Relaxed structures from a DFT study of Cr on Pb's site in PbSe (Fm-3m)

They can include metastable forms and reference structures, such as a clean host or a free molecule. Learned potentials proposed many of the starting structures, and made any amorphous part.

A periodic cell (CrPb26Se27, charge +4), relaxed in r2SCAN+rVV10 with forces of up to 0.10 eV/Å left:
54
Lattice="9.2109 0 -9.2109 0 9.2109 -9.2109 9.2109 9.2109 0" pbc="T T T"
Se 12.288 12.27 -15.351
Se 15.379 15.354 -15.389
Pb 15.415 18.412 -15.418
Pb 9.214 6.173 -15.281
Se 9.232 9.199 -15.265
Pb 12.269 9.206 -15.307
Pb 9.213 12.225 -15.288
Pb 15.342 12.279 -15.347
Pb 12.323 15.313 -15.332
Pb 3.241 9.206 -12.444
Pb 9.194 9.205 -12.414
Se 12.37 9.202 -12.369
Se 9.206 6.099 -12.254
Se 6.173 9.198 -12.285
Pb 15.304 9.202 -12.271
Se 9.209 12.308 -12.256
Pb 12.323 12.316 -12.326
Se 15.357 12.26 -12.279
Pb 9.215 15.324 -12.302
Pb 15.333 15.307 -12.323
Se 12.254 15.357 -12.26
Cr 9.685 18.412 -9.677
Se 2.737 9.204 -9.429
Se 9.206 2.189 -9.207
Pb 3.107 6.118 -9.209
Se 6.115 6.131 -9.229
Se 12.258 6.096 -9.208
Pb 9.191 6.227 -9.185
Pb 15.284 6.183 -9.213
Pb 6.142 9.206 -9.175
Pb 12.405 9.202 -9.195
Se 15.257 9.205 -9.229
Pb 9.18 12.181 -9.195
Pb 15.281 12.228 -9.217
Se 6.112 12.278 -9.224
Se 12.256 12.307 -9.203
Se 9.204 16.212 -9.208
Se 9.091 9.204 -9.098
Se 6.172 3.05 -6.172
Pb 9.169 9.202 -6.153
Se 12.283 9.208 -6.166
Pb 3.106 3.101 -6.12
Se 3.069 6.145 -6.144
Pb 6.137 6.127 -6.127
Se 9.225 6.13 -6.113
Se 6.127 9.202 -6.128
Se 9.231 12.271 -6.115
Pb 6.115 3.096 -3.115
Pb 3.118 6.089 -3.111
Se 6.143 6.135 -3.074
Pb 9.211 12.294 -3.111
Se 3.049 3.051 -3.046
Se 9.439 9.202 -2.73
Pb 3.09 3.082 -0.009

A periodic cell (CrPb26Se27, charge +4, atomic moments summing to 2 μB), relaxed in r2SCAN+rVV10:
54
Lattice="9.2109 0 -9.2109 0 9.2109 -9.2109 9.2109 9.2109 0" pbc="T T T"
Pb 15.418 15.402 -18.395
Se 9.21 9.209 -15.748
Pb 9.22 6.176 -15.373
Se 12.274 12.286 -15.364
Pb 15.325 12.274 -15.366
Se 15.354 15.344 -15.357
Pb 12.293 15.361 -15.346
Pb 6.171 6.149 -12.258
Se 9.214 6.145 -12.27
Pb 3.082 9.211 -12.29
Se 6.156 9.21 -12.279
Pb 9.235 9.217 -12.298
Se 12.28 9.211 -12.281
Se 9.213 12.273 -12.268
Pb 12.277 12.274 -12.311
Se 15.359 12.287 -12.286
Se 12.284 15.344 -12.286
Pb 15.396 9.22 -12.242
Pb 9.248 15.399 -12.217
Se 9.21 2.644 -9.223
Se 6.161 6.145 -9.216
Se 12.259 6.148 -9.216
Pb 3.059 6.175 -9.21
Pb 9.234 6.175 -9.192
Se 2.691 9.209 -9.223
Pb 6.114 9.218 -9.191
Se 9.213 9.214 -9.214
Pb 12.301 9.21 -9.234
Se 15.739 9.211 -9.217
Pb 15.375 12.247 -9.221
Se 6.164 12.276 -9.219
Pb 9.196 12.262 -9.232
Se 12.266 12.275 -9.217
Se 9.218 15.772 -9.214
Pb 9.185 3.021 -6.211
Se 3.066 6.133 -6.15
Se 9.209 6.147 -6.167
Pb 3.03 9.203 -6.186
Se 6.143 9.21 -6.151
Se 12.271 9.21 -6.157
Se 9.209 12.277 -6.162
Pb 12.257 12.273 -6.171
Se 6.141 3.077 -6.149
Pb 6.15 6.148 -6.119
Pb 9.191 9.209 -6.11
Pb 15.351 9.211 -6.144
Se 3.071 3.077 -3.078
Pb 6.138 3.062 -3.083
Se 6.15 6.134 -3.071
Pb 3.103 6.15 -3.063
Pb 9.212 12.249 -3.052
Se 9.221 9.21 -2.699
Pb 3.01 3.024 -0.036
Cr 9.207 9.209 -0.003

A periodic cell (CrPb26Se27, charge +2, atomic moments summing to 2 μB), relaxed in r2SCAN+rVV10:
54
Lattice="9.2109 0 -9.2109 0 9.2109 -9.2109 9.2109 9.2109 0" pbc="T T T"
Se 9.224 9.206 -15.744
Se 15.375 15.345 -15.386
Pb 15.366 18.419 -15.367
Se 12.295 12.291 -15.345
Pb 12.3 15.363 -15.342
Pb 6.147 6.149 -12.282
Se 9.192 6.145 -12.261
Pb 12.291 6.151 -12.271
Pb 3.064 9.21 -12.273
Se 6.138 9.202 -12.289
Pb 9.218 9.221 -12.332
Se 12.245 9.21 -12.255
Se 9.193 12.27 -12.269
Pb 12.273 12.273 -12.285
Se 15.341 12.276 -12.3
Se 12.252 15.346 -12.266
Pb 18.417 12.246 -12.249
Pb 9.22 15.394 -12.235
Se 9.206 2.624 -9.22
Pb 12.232 3.032 -9.217
Se 6.17 6.146 -9.238
Pb 3.053 6.176 -9.203
Pb 9.225 6.196 -9.2
Se 12.256 6.153 -9.201
Se 2.692 9.207 -9.205
Pb 6.091 9.219 -9.213
Se 9.212 9.221 -9.214
Pb 12.337 9.214 -9.215
Se 15.732 9.206 -9.23
Pb 15.39 12.247 -9.223
Se 6.159 12.268 -9.237
Pb 9.208 12.27 -9.22
Se 12.257 12.275 -9.198
Pb 6.191 15.391 -9.21
Se 9.216 15.787 -9.215
Pb 9.214 3.029 -6.197
Se 6.167 3.072 -6.171
Pb 0.016 6.176 -6.165
Se 9.228 6.152 -6.172
Pb 3.068 9.207 -6.15
Se 6.179 9.21 -6.183
Pb 6.143 12.273 -6.155
Se 9.231 12.274 -6.17
Se 3.08 6.139 -6.138
Pb 6.158 6.148 -6.141
Pb 9.215 9.211 -6.083
Se 12.283 9.218 -6.149
Pb 12.288 12.273 -6.145
Se 3.048 3.073 -3.053
Pb 6.135 3.06 -3.085
Se 6.127 6.126 -3.091
Pb 6.15 9.21 -3.067
Se 9.196 9.205 -2.706
Cr 9.211 9.21 -0.009

A periodic cell (CrPb26Se27, atomic moments summing to 3.4 μB), relaxed in r2SCAN+rVV10 with forces of up to 0.13 eV/Å left:
54
Lattice="9.2109 0 -9.2109 0 9.2109 -9.2109 9.2109 9.2109 0" pbc="T T T"
Pb 12.282 12.282 -18.378
Se 9.209 9.207 -15.718
Pb 9.261 12.279 -15.36
Se 12.243 12.269 -15.392
Se 15.318 15.354 -15.409
Pb 6.232 9.223 -15.338
Pb 12.331 15.362 -15.311
Se 9.158 6.149 -12.339
Se 6.089 9.203 -12.333
Se 12.21 9.205 -12.314
Se 9.161 12.256 -12.341
Se 15.3 12.265 -12.333
Se 12.225 15.353 -12.322
Pb 9.252 3.086 -12.198
Pb 6.188 6.147 -12.24
Pb 12.319 6.153 -12.226
Pb 3.092 9.219 -12.205
Pb 9.25 9.217 -12.238
Pb 15.404 9.219 -12.234
Pb 6.192 12.29 -12.243
Pb 12.318 12.287 -12.224
Pb 9.252 15.346 -12.209
Se 9.178 2.921 -9.253
Se 6.09 6.152 -9.267
Se 15.619 9.205 -9.252
Se 6.089 12.256 -9.265
Se 9.174 15.482 -9.257
Pb 6.233 3.084 -9.174
Pb 9.255 6.061 -9.175
Se 12.229 6.148 -9.243
Pb 3.076 6.157 -9.168
Se 2.689 9.206 -9.223
Pb 6.203 9.215 -9.18
Se 9.207 9.207 -9.228
Pb 12.354 9.219 -9.183
Cr 18.397 9.211 -9.233
Se 12.232 12.26 -9.239
Pb 9.26 12.379 -9.175
Pb 6.223 15.349 -9.18
Se 6.107 3.053 -6.197
Se 3.03 6.141 -6.184
Se 9.184 6.144 -6.196
Se 6.113 9.201 -6.211
Se 12.235 9.208 -6.194
Se 9.191 12.264 -6.191
Pb 3.13 3.078 -6.098
Pb 6.206 6.148 -6.114
Pb 0.054 6.164 -6.146
Pb 3.108 9.219 -6.113
Pb 9.249 9.216 -6.076
Pb 6.206 12.284 -6.111
Se 3.015 3.053 -3.11
Se 6.089 6.144 -3.126
Se 9.176 9.203 -2.828

A periodic cell (CrPb26Se27, charge -2), relaxed in r2SCAN+rVV10:
54
Lattice="9.2109 0 -9.2109 0 9.2109 -9.2109 9.2109 9.2109 0" pbc="T T T"
Pb 12.237 9.216 -15.4
Se 12.353 12.283 -15.281
Se 15.449 15.337 -15.304
Se 9.282 9.227 -15.219
Pb 12.224 6.144 -12.308
Se 6.157 9.217 -12.254
Pb 9.163 9.193 -12.321
Pb 12.219 12.272 -12.304
Pb 18.346 12.252 -12.281
Pb 15.305 15.351 -12.317
Se 9.244 6.115 -12.186
Se 12.312 9.214 -12.206
Se 9.239 12.267 -12.219
Se 15.375 12.27 -12.245
Se 12.324 15.341 -12.186
Cr 17.862 9.23 -9.759
Pb 6.098 9.202 -9.256
Pb 9.16 12.276 -9.256
Pb 15.334 12.264 -9.274
Se 9.263 2.3 -9.163
Se 6.228 6.133 -9.17
Pb 9.188 6.247 -9.224
Pb 12.288 9.212 -9.212
Se 15.514 9.219 -9.209
Se 6.196 12.275 -9.172
Pb 12.156 15.399 -9.23
Se 9.252 16.185 -9.16
Se 12.355 6.164 -9.124
Se 3.19 9.23 -9.147
Se 9.327 9.235 -9.079
Se 12.342 12.282 -9.13
Pb 9.167 3.001 -6.239
Pb 6.122 6.145 -6.189
Pb 12.265 6.147 -6.151
Pb 15.373 9.199 -6.176
Pb 6.119 12.271 -6.19
Pb 12.256 12.278 -6.163
Pb 9.193 15.396 -6.247
Se 6.208 3.067 -6.104
Se 9.301 6.145 -6.053
Se 3.158 6.156 -6.062
Se 6.207 9.212 -6.095
Pb 9.212 9.211 -6.126
Se 12.37 9.216 -6.064
Se 9.292 12.288 -6.072
Pb 6.078 3.064 -3.118
Pb 9.17 6.13 -3.069
Pb 6.07 9.194 -3.129
Se 3.094 3.067 -3.003
Se 6.183 6.128 -3.022
Pb 12.243 9.203 -3.049
Se 9.219 9.201 -2.9
Pb 2.966 2.997 -0.042
Pb 6.118 6.139 -0.034

A periodic cell (CrPb26Se27, charge -2, atomic moments summing to 3.5 μB), relaxed in r2SCAN+rVV10:
54
Lattice="9.2109 0 -9.2109 0 9.2109 -9.2109 9.2109 9.2109 0" pbc="T T T"
Se 9.23 9.214 -15.563
Pb 6.206 9.212 -15.398
Se 12.289 12.274 -15.35
Se 15.355 15.355 -15.384
Pb 12.295 9.214 -15.337
Pb 12.304 15.345 -15.335
Pb 6.153 6.141 -12.279
Se 9.184 6.15 -12.303
Se 6.125 9.215 -12.313
Pb 9.188 9.213 -12.336
Se 12.256 9.21 -12.276
Se 9.183 12.268 -12.3
Pb 12.273 12.274 -12.26
Se 15.329 12.278 -12.314
Se 12.258 15.355 -12.284
Pb 9.214 3.051 -12.214
Pb 12.287 6.149 -12.246
Pb 3.036 9.216 -12.221
Pb 9.22 15.37 -12.212
Se 15.483 9.207 -9.252
Se 9.207 2.658 -9.218
Pb 6.21 3.054 -9.22
Pb 12.238 3.057 -9.198
Pb 3.034 6.163 -9.186
Se 6.129 6.15 -9.246
Pb 9.229 6.181 -9.198
Se 12.268 6.158 -9.205
Cr 0.005 9.209 -9.211
Se 2.914 9.216 -9.191
Pb 6.07 9.21 -9.247
Se 9.201 9.211 -9.225
Pb 12.37 9.212 -9.179
Pb 9.222 12.243 -9.209
Se 6.131 12.263 -9.247
Se 12.273 12.271 -9.203
Pb 6.21 15.367 -9.215
Se 9.198 15.758 -9.232
Se 6.147 3.065 -6.173
Pb 9.231 3.054 -6.195
Pb 0.031 6.163 -6.188
Se 9.222 6.154 -6.158
Se 6.149 9.21 -6.18
Pb 6.169 12.277 -6.158
Se 9.224 12.27 -6.153
Pb 3.09 3.072 -6.128
Se 3.078 6.144 -6.138
Pb 6.182 6.145 -6.147
Pb 9.254 9.21 -6.07
Se 12.285 9.207 -6.14
Se 3.05 3.07 -3.07
Pb 6.148 3.08 -3.075
Se 6.116 6.146 -3.107
Pb 6.141 9.21 -3.075
Se 9.177 9.206 -2.901

A periodic cell (CrPb26Se27, charge -1, atomic moments summing to 3.9 μB), relaxed in r2SCAN+rVV10:
54
Lattice="9.2109 0 -9.2109 0 9.2109 -9.2109 9.2109 9.2109 0" pbc="T T T"
Pb 12.276 12.26 -18.367
Se 9.191 9.204 -15.616
Pb 6.241 9.215 -15.365
Pb 9.274 12.253 -15.373
Se 12.256 12.28 -15.38
Se 15.325 15.343 -15.406
Pb 12.308 9.219 -15.329
Pb 12.336 15.369 -15.304
Se 9.159 6.143 -12.337
Se 6.1 9.202 -12.333
Pb 9.215 9.215 -12.305
Se 12.225 9.204 -12.305
Se 9.157 12.261 -12.334
Se 15.299 12.272 -12.342
Se 12.233 15.346 -12.309
Pb 9.25 3.057 -12.175
Pb 6.187 6.152 -12.248
Pb 12.311 6.155 -12.219
Pb 3.075 9.219 -12.192
Pb 6.188 12.284 -12.25
Pb 12.313 12.283 -12.22
Pb 9.251 15.376 -12.178
Se 9.174 2.658 -9.254
Se 6.094 6.142 -9.271
Se 9.161 9.213 -9.257
Se 15.443 9.204 -9.278
Se 6.091 12.259 -9.273
Se 9.175 15.755 -9.253
Pb 6.255 3.054 -9.184
Se 12.234 6.149 -9.237
Pb 3.069 6.181 -9.156
Pb 9.255 6.181 -9.176
Cr 0.025 9.209 -9.204
Se 2.872 9.207 -9.23
Pb 6.099 9.214 -9.219
Pb 12.391 9.219 -9.154
Pb 9.263 12.263 -9.168
Se 12.237 12.271 -9.236
Pb 6.248 15.374 -9.182
Se 6.111 3.061 -6.201
Se 3.043 6.133 -6.171
Se 9.191 6.144 -6.193
Pb 0.061 6.183 -6.156
Se 6.114 9.202 -6.207
Se 12.248 9.205 -6.17
Se 9.191 12.271 -6.187
Pb 3.124 3.066 -6.094
Pb 6.211 6.152 -6.122
Pb 6.212 12.282 -6.119
Pb 9.277 9.22 -6.043
Se 3.019 3.064 -3.099
Se 6.085 6.136 -3.13
Pb 6.173 9.22 -3.05
Se 9.152 9.205 -2.93

A periodic cell (CrPb26Se27, charge +1, atomic moments summing to 2.7 μB), relaxed in r2SCAN+rVV10:
54
Lattice="9.2109 0 -9.2109 0 9.2109 -9.2109 9.2109 9.2109 0" pbc="T T T"
Se 9.22 9.207 -15.743
Pb 6.152 9.208 -15.361
Se 15.372 15.358 -15.387
Se 12.292 12.274 -15.35
Pb 12.299 15.35 -15.346
Se 9.196 6.16 -12.266
Se 6.14 9.203 -12.284
Pb 9.211 9.213 -12.321
Se 9.198 12.25 -12.261
Pb 12.283 12.29 -12.283
Se 15.342 12.264 -12.295
Pb 15.358 15.343 -12.287
Se 12.254 15.36 -12.267
Pb 9.209 3.058 -12.242
Se 12.236 9.207 -12.249
Pb 9.21 15.372 -12.244
Se 9.21 2.624 -9.218
Pb 6.187 3.055 -9.221
Pb 12.24 3.057 -9.207
Pb 3.048 6.161 -9.199
Se 6.162 6.16 -9.235
Pb 9.223 6.198 -9.207
Se 12.248 6.166 -9.211
Se 2.689 9.208 -9.213
Pb 6.102 9.216 -9.217
Se 9.212 9.224 -9.216
Pb 12.329 9.217 -9.207
Se 15.731 9.207 -9.227
Se 6.165 12.252 -9.231
Pb 9.213 12.288 -9.211
Se 12.258 12.257 -9.206
Pb 6.183 15.372 -9.216
Se 9.208 15.785 -9.219
Se 6.166 3.055 -6.173
Pb 9.223 3.054 -6.188
Pb 0.018 6.158 -6.165
Se 9.222 6.167 -6.182
Se 6.184 9.207 -6.19
Se 12.277 9.213 -6.153
Se 9.226 12.257 -6.171
Pb 3.084 3.079 -6.134
Pb 6.155 6.129 -6.142
Se 3.076 6.151 -6.14
Pb 3.075 9.211 -6.147
Pb 9.22 9.218 -6.095
Pb 6.15 12.29 -6.146
Pb 3.07 0.003 -3.067
Se 3.046 3.056 -3.052
Pb 6.136 3.072 -3.083
Pb 3.074 6.128 -3.065
Se 6.124 6.141 -3.089
Pb 6.148 9.206 -3.072
Se 9.202 9.207 -2.704
Cr 9.21 9.211 -0.008

A periodic cell (CrPb26Se27, charge +1, net moment 3 μB), relaxed in HSE06:
54
Lattice="9.2109 0 -9.2109 0 9.2109 -9.2109 9.2109 9.2109 0" pbc="T T T"
Se 9.221 9.208 -15.757
Pb 6.159 9.21 -15.366
Se 12.288 12.272 -15.353
Se 15.373 15.363 -15.388
Pb 12.298 15.349 -15.345
Se 9.194 6.157 -12.269
Pb 3.065 9.212 -12.271
Se 6.134 9.204 -12.291
Pb 9.214 9.215 -12.309
Se 12.24 9.208 -12.254
Se 9.198 12.253 -12.262
Pb 12.284 12.29 -12.282
Se 15.344 12.263 -12.294
Pb 15.357 15.344 -12.284
Se 12.252 15.364 -12.269
Pb 9.21 3.053 -12.237
Pb 9.214 15.376 -12.234
Se 9.211 2.596 -9.218
Pb 6.192 3.053 -9.219
Pb 12.239 3.052 -9.208
Pb 3.042 6.164 -9.203
Se 6.16 6.158 -9.235
Pb 9.223 6.207 -9.205
Se 12.247 6.164 -9.21
Se 2.673 9.209 -9.211
Pb 6.115 9.215 -9.216
Se 9.213 9.221 -9.216
Pb 12.318 9.217 -9.21
Se 15.744 9.207 -9.227
Se 6.167 12.253 -9.231
Pb 9.216 12.27 -9.212
Se 12.256 12.259 -9.206
Pb 6.193 15.375 -9.214
Se 9.207 15.804 -9.221
Se 6.166 3.052 -6.173
Pb 9.222 3.05 -6.19
Pb 0.017 6.163 -6.174
Se 9.22 6.165 -6.181
Se 6.178 9.208 -6.186
Se 9.224 12.26 -6.172
Pb 3.083 3.079 -6.136
Pb 6.153 6.132 -6.14
Se 3.072 6.152 -6.146
Pb 3.071 9.212 -6.149
Pb 9.218 9.217 -6.107
Se 12.282 9.213 -6.149
Pb 6.148 12.289 -6.145
Se 3.045 3.053 -3.053
Pb 6.14 3.075 -3.078
Pb 3.078 6.132 -3.066
Se 6.128 6.145 -3.088
Pb 6.15 9.209 -3.068
Se 9.2 9.208 -2.689
Cr 9.21 9.206 -0.008

A periodic cell (CrPb26Se27, net moment 4 μB), relaxed in HSE06:
54
Lattice="9.2109 0 -9.2109 0 9.2109 -9.2109 9.2109 9.2109 0" pbc="T T T"
Pb 12.282 12.268 -18.373
Se 9.188 9.206 -15.757
Pb 9.271 12.27 -15.359
Se 12.241 12.272 -15.398
Se 15.312 15.351 -15.41
Pb 6.233 9.22 -15.34
Pb 12.335 15.36 -15.308
Se 9.158 6.147 -12.339
Se 6.097 9.203 -12.326
Se 12.206 9.202 -12.307
Se 9.159 12.258 -12.336
Se 15.299 12.264 -12.337
Se 12.226 15.351 -12.325
Pb 9.26 3.082 -12.191
Pb 6.192 6.148 -12.239
Pb 12.325 6.15 -12.228
Pb 3.09 9.22 -12.197
Pb 9.248 9.216 -12.216
Pb 6.194 12.29 -12.238
Pb 12.324 12.289 -12.228
Pb 9.259 15.354 -12.197
Se 9.17 3.015 -9.258
Se 6.089 6.149 -9.267
Se 12.229 6.14 -9.253
Se 15.646 9.205 -9.254
Se 6.093 12.258 -9.266
Se 12.232 12.267 -9.251
Se 9.167 15.39 -9.261
Pb 6.24 3.081 -9.171
Pb 9.261 6.073 -9.169
Pb 3.068 6.173 -9.163
Se 2.66 9.207 -9.238
Pb 6.224 9.215 -9.184
Se 9.209 9.202 -9.224
Pb 12.337 9.221 -9.174
Pb 9.266 12.363 -9.165
Pb 6.235 15.354 -9.172
Se 6.103 3.054 -6.197
Se 3.028 6.138 -6.189
Se 9.174 6.139 -6.197
Pb 0.058 6.171 -6.15
Se 6.122 9.203 -6.218
Se 12.231 9.206 -6.195
Se 9.175 12.267 -6.194
Pb 3.125 3.08 -6.096
Pb 6.205 6.15 -6.106
Pb 3.091 9.22 -6.133
Pb 9.258 9.221 -6.09
Pb 6.204 12.289 -6.106
Se 3.017 3.055 -3.112
Se 6.086 6.142 -3.127
Pb 6.21 9.218 -3.01
Se 9.171 9.205 -2.796
Cr 9.186 9.215 -0.031

A periodic cell (CrPb26Se27, charge -1, net moment 5 μB), relaxed in HSE06:
54
Lattice="9.2109 0 -9.2109 0 9.2109 -9.2109 9.2109 9.2109 0" pbc="T T T"
Se 9.198 9.21 -15.611
Pb 6.231 9.214 -15.362
Se 12.244 12.277 -15.389
Se 15.325 15.344 -15.412
Pb 9.27 12.254 -15.347
Pb 12.343 15.363 -15.299
Se 9.158 6.136 -12.32
Se 6.093 9.204 -12.346
Pb 9.216 9.213 -12.3
Se 12.22 9.206 -12.312
Se 9.157 12.269 -12.322
Se 15.301 12.268 -12.34
Se 12.229 15.347 -12.313
Pb 9.253 3.044 -12.19
Pb 6.185 6.149 -12.248
Pb 12.322 6.157 -12.225
Pb 3.086 9.217 -12.197
Pb 6.185 12.287 -12.25
Pb 12.324 12.28 -12.227
Pb 9.259 15.389 -12.195
Se 6.109 6.131 -9.269
Se 15.393 9.2 -9.277
Se 6.107 12.271 -9.274
Se 9.17 15.794 -9.257
Se 9.178 2.62 -9.25
Pb 6.236 3.037 -9.181
Se 12.222 6.147 -9.239
Pb 3.089 6.189 -9.155
Pb 9.264 6.212 -9.165
Cr 0.024 9.211 -9.213
Se 2.911 9.213 -9.226
Pb 6.102 9.211 -9.218
Se 9.171 9.21 -9.248
Pb 12.376 9.218 -9.153
Pb 9.265 12.224 -9.164
Pb 3.094 12.255 -9.16
Se 12.217 12.277 -9.241
Pb 6.228 15.392 -9.176
Se 6.113 3.061 -6.207
Se 3.037 6.136 -6.176
Se 9.186 6.146 -6.205
Se 6.11 9.205 -6.206
Se 12.244 9.206 -6.171
Se 9.185 12.272 -6.206
Pb 3.131 3.072 -6.09
Pb 0.064 6.188 -6.138
Pb 6.204 6.156 -6.111
Pb 3.113 9.215 -6.109
Pb 6.202 12.279 -6.111
Pb 9.28 9.217 -6.049
Se 3.011 3.064 -3.101
Se 6.093 6.133 -3.125
Pb 6.167 9.214 -3.048
Se 9.153 9.202 -2.949

A periodic cell (CrPb26Se27, charge +4), relaxed in HSE06:
54
Lattice="9.2109 0 -9.2109 0 9.2109 -9.2109 9.2109 9.2109 0" pbc="T T T"
Se 12.276 12.27 -15.358
Se 15.371 15.357 -15.378
Pb 15.409 18.417 -15.407
Pb 12.256 9.205 -15.296
Pb 15.326 12.28 -15.33
Pb 12.322 15.304 -15.331
Pb 9.205 6.188 -15.232
Se 9.215 9.204 -15.192
Pb 9.203 12.214 -15.236
Pb 3.272 9.21 -12.482
Pb 9.19 9.206 -12.383
Se 12.393 9.197 -12.396
Se 6.172 9.194 -12.286
Pb 15.295 9.205 -12.255
Pb 12.348 12.313 -12.347
Se 15.364 12.263 -12.269
Pb 9.238 15.321 -12.324
Se 12.264 15.349 -12.271
Pb 15.331 15.302 -12.319
Se 9.205 6.09 -12.246
Se 9.212 12.32 -12.249
Cr 9.769 18.412 -9.773
Se 2.783 9.199 -9.519
Se 9.219 2.088 -9.218
Pb 3.132 6.104 -9.232
Se 6.114 6.125 -9.219
Se 12.247 6.081 -9.212
Pb 15.235 6.19 -9.203
Pb 9.173 6.282 -9.163
Pb 12.378 9.203 -9.187
Se 15.184 9.201 -9.214
Pb 9.167 12.132 -9.174
Pb 15.238 12.214 -9.202
Pb 3.12 12.297 -9.234
Se 6.113 12.284 -9.215
Se 12.249 12.309 -9.207
Se 9.218 16.311 -9.222
Pb 6.145 9.204 -9.149
Se 9.059 9.205 -9.065
Se 6.17 3.058 -6.165
Se 3.056 6.139 -6.151
Pb 9.149 9.202 -6.15
Se 12.283 9.204 -6.173
Pb 3.108 3.106 -6.123
Pb 6.121 6.129 -6.114
Se 9.213 6.131 -6.114
Se 6.117 9.206 -6.119
Se 9.222 12.29 -6.119
Se 3.057 3.049 -3.054
Pb 6.12 3.104 -3.109
Pb 3.136 6.09 -3.135
Se 6.142 6.133 -3.064
Pb 9.229 12.301 -3.135
Se 9.516 9.203 -2.786

A periodic cell (CrPb26Se27, charge +4), relaxed in HSE06:
54
Lattice="9.2109 0 -9.2109 0 9.2109 -9.2109 9.2109 9.2109 0" pbc="T T T"
Se 9.164 9.206 -15.695
Se 12.311 12.258 -15.377
Se 15.374 15.344 -15.38
Pb 15.353 12.281 -15.346
Pb 12.282 15.331 -15.333
Se 6.186 9.202 -12.35
Pb 9.208 9.201 -12.371
Se 9.196 6.158 -12.264
Pb 3.075 9.204 -12.272
Se 9.21 12.231 -12.263
Pb 6.17 12.281 -12.29
Pb 12.299 12.29 -12.272
Se 15.36 12.261 -12.301
Pb 15.388 15.331 -12.304
Se 12.258 15.378 -12.275
Se 12.286 9.201 -12.208
Pb 9.228 15.383 -12.247
Pb 12.404 9.196 -9.26
Se 15.717 9.192 -9.258
Se 9.176 2.596 -9.191
Pb 6.194 3.041 -9.222
Se 6.174 6.12 -9.22
Pb 9.229 6.19 -9.223
Se 12.286 6.168 -9.24
Se 2.631 9.212 -9.169
Pb 6.172 9.201 -9.2
Se 9.221 9.203 -9.237
Pb 9.246 12.214 -9.238
Se 6.141 12.259 -9.212
Se 12.249 12.277 -9.223
Pb 6.203 15.371 -9.205
Pb 12.256 15.365 -9.208
Se 9.221 15.809 -9.211
Cr 9.213 18.412 -9.214
Pb 9.217 3.032 -6.187
Se 6.179 3.051 -6.179
Se 3.097 6.145 -6.168
Se 9.225 6.159 -6.186
Pb 3.066 9.211 -6.206
Se 6.109 9.205 -6.214
Pb 9.21 9.209 -6.217
Pb 15.36 9.205 -6.173
Se 9.223 12.249 -6.17
Pb 9.232 15.359 -6.18
Pb 3.053 3.079 -6.128
Pb 6.163 6.121 -6.143
Se 12.204 9.202 -6.051
Se 3.069 3.037 -3.079
Pb 3.082 6.118 -3.084
Se 6.12 6.146 -3.077
Pb 6.184 9.202 -3.05
Pb 0.026 3.033 -3.027
Se 9.255 9.203 -2.633
Pb 3.049 3.049 -0.019

A periodic cell (CrPb26Se27, charge +4, net moment 2 μB), relaxed in HSE06:
54
Lattice="9.2109 0 -9.2109 0 9.2109 -9.2109 9.2109 9.2109 0" pbc="T T T"
Pb 15.416 15.401 -18.4
Se 9.203 9.208 -15.755
Pb 9.219 6.173 -15.37
Se 12.272 12.289 -15.363
Se 15.349 15.346 -15.358
Se 9.219 6.145 -12.272
Pb 3.081 9.212 -12.288
Se 6.142 9.212 -12.29
Pb 9.23 9.217 -12.293
Se 12.266 9.211 -12.269
Pb 6.148 12.27 -12.283
Se 9.218 12.272 -12.261
Pb 12.276 12.262 -12.312
Se 15.363 12.289 -12.281
Se 12.284 15.346 -12.291
Pb 6.181 6.159 -12.249
Pb 9.243 15.401 -12.221
Se 9.21 2.629 -9.221
Se 6.159 6.147 -9.214
Se 12.254 6.148 -9.22
Pb 3.061 6.176 -9.208
Pb 9.236 6.197 -9.191
Se 2.69 9.208 -9.224
Pb 6.121 9.218 -9.197
Se 9.212 9.214 -9.214
Pb 12.295 9.208 -9.23
Se 15.748 9.213 -9.209
Pb 9.195 12.238 -9.233
Se 6.171 12.272 -9.215
Se 12.266 12.275 -9.222
Pb 15.372 12.25 -9.221
Se 9.213 15.786 -9.214
Pb 9.188 3.023 -6.208
Se 3.06 6.132 -6.153
Se 9.207 6.149 -6.173
Pb 3.032 9.207 -6.185
Se 6.159 9.21 -6.168
Pb 6.112 12.262 -6.158
Se 9.205 12.275 -6.162
Pb 12.249 12.264 -6.18
Pb 6.138 0 -6.139
Se 6.141 3.075 -6.145
Pb 6.153 6.16 -6.118
Pb 12.282 6.153 -6.147
Pb 9.196 9.207 -6.116
Se 12.282 9.208 -6.143
Se 3.075 3.076 -3.077
Se 6.151 6.13 -3.071
Pb 3.105 6.162 -3.059
Pb 9.211 12.251 -3.056
Pb 6.184 9.216 -3.034
Se 9.221 9.213 -2.698
Pb 3.013 3.022 -0.03
Cr 9.214 9.209 -0.007
